V2Pd in P4/nmm, at 2 GPa / r²SCAN-L / electronic DOS in a window of about ±0.2 eV centered on the Fermi energy 0.899 states/eV per atom
Sc4HfNbCo6 in I4/mmm / HSE06 hybrid DFT / net spin moment 0.3 μ_B/atom
MgZnSeS in Cc / PBEsol+D3 / formation energy referenced to the I-42d phases of MgZnSe2 and MgZnS2 0.605 meV per atom
KNaSbH in P3m1, #156 / HSE06 hybrid DFT / lowest q = 0 optical phonon frequency ν_opt (minus sign if imaginary) 51.64 cm⁻¹
cadmium scandium indium nitride (CdSc2InN) in P4/mmm, #123 / DFT (PBEsol) / computed VBM–CBM gap 0.0 eV
wurtzite boron nitride, +0.5% (11-20) biaxial strain / r2SCAN meta-GGA (remark: without LO-TO splitting) / highest-frequency Γ mode without LO–TO splitting 1136 cm⁻¹ [measured: unstrained BN (hexagonal, P63/mmc): highest zone-centre phonon 1370 cm⁻¹ (Lorentz oscillator parameters from literature infrared data)]
Hf2TaMoS4Se4 in C2/m, #12 / PBEsol+DMFT (remark: not the ground state) / computed VBM–CBM gap 0.0 eV
Sn3S4Se2 in P3m1 / DFT-LDA / computed VBM–CBM gap 0.7 eV
Mg2Y3Hf intermetallic in P4/mmm, #123 / HSE06 hybrid DFT / average volume per atom 28 Å3/atom
Zr2TaSn in Cmcm / r2SCAN meta-GGA / E_f -0.3 eV/atom
barium gold gallium germanide (BaAu2GaGe) in I-4m2, #119 / DFT (PBEsol) / average volume per atom 22 Å3/atom
MgZn2SeTe2 in P3m1, +2.4% uniaxial strain along [0001] / PET-OMAD-S (machine-learned potential) / elastic strain energy 3.558 meV per atom / uniaxial stress σ (positive in tension) 1.736 GPa
lithium calcium aluminum nitride (LiCa4Al3N6) in Im-3m, #229 / HSE06 hybrid DFT / E_f -0.4 eV/atom
L-Mg2NF / r2SCAN meta-GGA / average volume per atom 11 Å3/atom [measured: volume 11.00 Å³/atom (diffraction)]
LuAuO2 in P63/mmc / r2SCAN meta-GGA / average volume per atom 16 Å3/atom
L12 Pd3Au in Pm-3m / DFT (PBEsol) / average volume per atom 15 Å3/atom